Comparing methods with experiment: volume

BaC3P3O9NH10 (P-1): measured: 10.11 Å³/atom (293 K, diffraction) | calculated: r2SCAN+rVV10 9.87 Å³/atom; r²SCAN 10.15 Å³/atom
triclinic CuWO4 (P-1): measured: 11.02 Å³/atom (diffraction); 11.10 Å³/atom (diffraction) | calculated: GGA-PBE 11.96 Å³/atom; GGA-PBEsol 11.04 Å³/atom; PBE0 11.36 Å³/atom; DFT-LDA 10.55 Å³/atom; HSE 11.39 Å³/atom; r2SCAN+D4 10.99 Å³/atom; rVV10 11.57 Å³/atom; r²SCAN 11.13 Å³/atom
C22H15Cl2O6P (P1): measured: 11.67 Å³/atom (293 K, diffraction) | calculated: r2SCAN+rVV10 11.07 Å³/atom; rVV10 11.15 Å³/atom; SevenNet-0+D3(BJ) (machine-learned potential) 11.17 Å³/atom
YbCu5 (P6/mmm): measured: 14.85 Å³/atom (diffraction); 14.83 Å³/atom (diffraction) | calculated: BEEF-vdW 15.68 Å³/atom
zircon-type TbCrO4: measured: 13.44 Å³/atom (diffraction); 13.48 Å³/atom (diffraction) | calculated: r2SCAN+rVV10 13.17 Å³/atom; r²SCAN 13.26 Å³/atom; GGA-PBE 13.62 Å³/atom; HSE 13.26 Å³/atom; r2SCAN+U 13.28 Å³/atom
Sn2P2S6 (Pc): measured: 22.86 Å³/atom (diffraction) | calculated: GGA-PBEsol 22.21 Å³/atom; DFT-LDA 21.1 Å³/atom; vdW-DF2 26.55 Å³/atom; PBE+D3 22.01 Å³/atom; r²SCAN 24.68 Å³/atom; rVV10 23.64 Å³/atom; GGA-PBE 25.37 Å³/atom; optB86b-vdW 22.8 Å³/atom
C6H9IS3 (P-1): measured: 13.87 Å³/atom (200 K, diffraction) | calculated: r2SCAN+rVV10 13.44 Å³/atom
LaBi2O4I (P4/mmm): measured: 19.32 Å³/atom (diffraction) | calculated: r²SCAN 19.66 Å³/atom; HSE 19.51 Å³/atom; r2SCAN-L 19.68 Å³/atom; GGA-PBE 20.13 Å³/atom; SevenNet-0 (machine-learned potential) 20.12 Å³/atom; DFT-LDA 18.51 Å³/atom; GGA-PBEsol 19.04 Å³/atom; HSE06+D3 18.53 Å³/atom
CH8BN (Pnma): measured: 8.16 Å³/atom (150 K, diffraction) | calculated: r2SCAN+rVV10 7.61 Å³/atom
α-MoB: measured: 10.23 Å³/atom (diffraction) | calculated: vdW-DF2 10.9 Å³/atom; HSE 10.14 Å³/atom; SevenNet-l3i5 (machine-learned potential) 10.47 Å³/atom; GGA-PBEsol 10.16 Å³/atom; r²SCAN 10.29 Å³/atom; DFT-LDA 9.993 Å³/atom; SevenNet-0 (machine-learned potential) 10.49 Å³/atom; GGA-PBE 10.36 Å³/atom
C12H8CdN8S2 (P-1): measured: 12.05 Å³/atom (173 K, diffraction) | calculated: r2SCAN+rVV10 11.51 Å³/atom
Ba2In5P5 (Pnma): measured: 26.16 Å³/atom (293 K, diffraction) | calculated: r2SCAN+rVV10 26.36 Å³/atom